First-principles data

compound, symmetry, system, functional, remark, largest local magnetic moment (spin contribution) [μ_B], measured
GdNi2, Fd-3m, -, HSE03, -, 7.386, -
CuCs3F6, "P-1, #2", -, r²SCAN, -, 1.224, -
Mn2V2O7, P-1, -, GGA-PBEsol, -, 3.871, "Mn2V2O7 (alpha, triclinic, P-1): ordered moment = 5.19 μB (single crystal, for Mn, 4 K, single-crystal neutron diffraction refinement)"
MnSn4Te5, I4, "(110) surface, 20.7 Å film", GGA-PBEsol, not the ground state, 4.322, -
Ru3VSi2, "P4/mmm, #123", -, r²SCAN, doubtful, 1.135, -
ordered V2Hf0.5Ti0.5O5, "Amm2, #38", -, r2SCAN+D3(BJ)-ATM, -, 1.620, -
GdO2, "C2/m, #12", -, MS1, -, 6.819, -
ULi2Br6, "C2/m, #12", -, HISS, -, 1.918, -
FeCa2N2(001) surface, "C2/m, #12", 11.2 Å thick film, HSE06, not the ground state, 2.692, -
MnCa5P4(010) surface, "Cm, #8", 8.1 Å thick film, r²SCAN, not the ground state, 4.056, -
Pt3Fe(0001) surface, "P63/mmc, #194", 8.9 Å thick film, HSE06, -, 3.811, -
1T-NiLi2O2, -, -, LAK, -, 1.655, -